| Formula | Symmetry | Case | Method | Remark | Result | observed |
|---|---|---|---|---|---|---|
| monoclinic Cu$_2$GeSe$_3$ | Cm | - | SOGGA11 | - | density of states within about 0.4 eV of the Fermi energy 0.395 states/eV per atom | - |
| cubic Ba$_4$Ga$_6$O$_{12}$S | I$\bar{4}$3m | - | mBJ | - | 50th-percentile optical transition energy 11.27 eV | - |
| orthorhombic Ag$_3$PS$_4$ | Pmn2$_1$ | - | hybrid DFT (HSE06) | - | a 7.740 Å; lattice parameter b 6.872 Å; lattice parameter c 6.585 Å; ρ 4.578 g cm⁻³; mean NN distance 2.234 Å; minimum first-shell coordination distance d$_{min}$ of P 2.038 Å | a = 7.638, b = 6.853, c = 6.498 Å (single crystal, 296 K, single-crystal XRD, on the paper's own axes) |
| tetragonal FeNi$_5$ | P4/mmm | +3% biaxial strain in the (001) plane, other dimensions held | PET-OMat-S (machine-learned potential) | - | strain energy E$_s$ 22.85 meV atom⁻¹; avg. in-plane stress (+ = tension) 10.54 GPa | - |
| tetragonal Pt$_4$NiHg | P4/mmm | - | DFT-PBEsol | without LO-TO splitting | top zone-centre optical mode 243 cm⁻¹ | - |
| rhombohedral PbBi$_3$Fe$_3$TiO$_{12}$ | R3 | - | BEEF-vdW | - | net magnetic moment μ 0.75 μ_B/atom | - |
| orthorhombic Nb$_{15}$V | Cmmm | +2.25% shear strain between [001] and [100] | GFN1-xTB (tight binding) | - | strain energy E$_s$ 1.321 meV atom⁻¹; τ 1.112 GPa | - |
| Mg3NbAu4 | P4/mmm | - | DFT-PBEsol | without LO-TO splitting | top zone-centre optical mode 264 cm⁻¹ | - |
| CsKTeSe | P3m1 | +1.2% uniaxial strain along [11-20] | WC | - | conduction-band effective mass 0.37 m_0 | - |
| monoclinic TaRuCu$_3$Pt | Cc | - | DFT (r2SCAN) | - | density of states within about 0.4 eV of the Fermi energy 0.690 states/eV per atom; ΔE vs. R3m order -10.86 meV atom⁻¹ | - |
| orthorhombic IrCoRhAl$_4$ | Amm2 | +2% biaxial strain in the (001) plane | DFT (r2SCAN) | - | a 4.229 Å; lattice parameter b 5.810 Å; lattice parameter c 8.260 Å; ρ 7.559 g cm⁻³; mean NN distance 2.513 Å; minimum first-shell coordination distance d$_{min}$ of Al 2.503 Å | - |
| rhombohedral MnNi$_2$Al$_4$ | R$\bar{3}$m | - | DFT-PBEsol | - | ρ 5.054 g cm⁻³; mean NN distance 2.433 Å; a 4.043 Å; lattice parameter c 19.51 Å; mean Ni-site bond distance (CN = 11) 2.559 Å | - |
| triclinic ordered Tl$_2$Si$_{0.5}$Ge$_{0.5}$S$_5$ | P1 | - | hybrid DFT (HSE06) | - | theoretical electronic band gap 1.93 eV | - |
| rhombohedral FeSnPb$_2$O$_6$ | R$\bar{3}$ | R-3 order with 0% unlike pairs | hybrid DFT (HSE06) | - | largest on-site spin moment 3.743 Bohr magnetons | - |
| monoclinic Ba$_2$Os$_3$O$_8$ | C2/m | - | optB88-vdW | - | density of states within about 0.4 eV of the Fermi energy 0.598 states/eV per atom | - |
| tetragonal PbS | I4/mmm | - | DFT (LDA) | doubtful: it includes the strain energy of another functional's geometry | E$_f$ -0.51 eV/atom | PbS (Fm-3m): formation enthalpy -100 kJ/mol (298 K) |
| orthorhombic ordered Ga$_{0.5}$Al$_{0.5}$P$_{0.5}$As$_{0.5}$ | Pmm2 | +1.5% biaxial strain in the (100) plane | DFT-PBEsol | - | a 3.900 Å; lattice parameter b 3.993 Å; lattice parameter c 5.639 Å; ρ 3.831 g cm⁻³; mean NN distance 2.407 Å; minimum first-shell coordination distance d$_{min}$ of Ga 2.388 Å | - |
| tetragonal La$_2$ScO$_2$ | I4/mmm | - | HSEsol+SOC | doubtful: the k-mesh, or the interpolation on it, may be too coarse | density of states within about 0.2 eV of the Fermi energy 0.566 states/eV per atom | - |
| orthorhombic ordered Sn$_{0.1}$Ge$_{0.1}$Si$_{0.8}$ | Imm2 | +1% uniaxial strain along [001] | hybrid DFT (HSE06) | - | theoretical electronic band gap 0.85 eV | - |
| C8H32N4O16P4 | I-4 | - | DFT (r2SCAN) | - | theoretical electronic band gap 6.17 eV | - |
| BaYPd4 | F-43m | - | LDA (VWN) | - | density of states within about 0.2 eV of the Fermi energy 0.647 states/eV per atom | - |
| trigonal ordered In$_{0.25}$Ga$_{0.375}$Al$_{0.375}$As | P3m1 | P3m1 order with 0% unlike pairs | DFT (r2SCAN) | - | ΔE relative to the P3m1 ordered structure (20% unlike pairs) -1.413 meV atom⁻¹ | - |
| Hg7O3Cl2 | Pbcm | -2% biaxial strain in the (001) plane | DFT-PBEsol | - | volume per atom 22.1 Å3/atom | unstrained Hg7O3Cl2 (Pbcm): volume 22.09 Å³/atom (diffraction) |
| trigonal Al$_3$SbAs$_2$ | P$\bar{3}$m1 | P-3m1 order with 33% unlike pairs | WC | - | theoretical electronic band gap 0.00 eV | - |
| cubic ordered Sn$_{0.5}$Ge$_{2.5}$N$_4$ | F$\bar{4}$3m | on the lattice of SnSi5N8 | DFT (r2SCAN) | - | theoretical lowest direct band-gap energy E$_{dir}$ 3.456 eV | - |
| Xe | Im-3m | - | PBEsol+D3(BJ)-ATM | - | volume per atom 56.6 Å3/atom | - |
| HfVSb | I4/mmm | -0.5% biaxial strain in the (110) plane | hybrid DFT (HSE06) | - | density of states within about 0.2 eV of the Fermi energy 0.366 states/eV per atom; strain energy E$_s$ 1.105 meV atom⁻¹; avg. in-plane stress (+ = tension) -1.879 GPa | - |
| hexagonal Ni$_3$Sb | P6$_3$/mmc | at 15 GPa | LDA+SOC | - | density of states within about 0.2 eV of the Fermi energy 0.696 states/eV per atom | - |
| beta-BiFeO3 | Pnma | at 6 GPa | DFT (r2SCAN) | not the ground state | maximum first-shell bond length around iron 2.029 Å; relative change in volume ΔV/V$_0$ -3.072 % | - |
| trigonal CaBAsO$_5$ | P3$_1$21 | - | SevenNet-l3i5 (machine-learned potential) | - | E$_f$ -2.16 eV/atom | - |
| tetragonal La$_5$Ag$_2$Sn | I4/mcm | - | PET-OMat-S (machine-learned potential) | without LO-TO splitting | top zone-centre optical mode 108 cm⁻¹ | - |
| LaIr2In2 | I4/mmm | - | DFT (r2SCAN) | - | E$_f$ -0.39 eV/atom | - |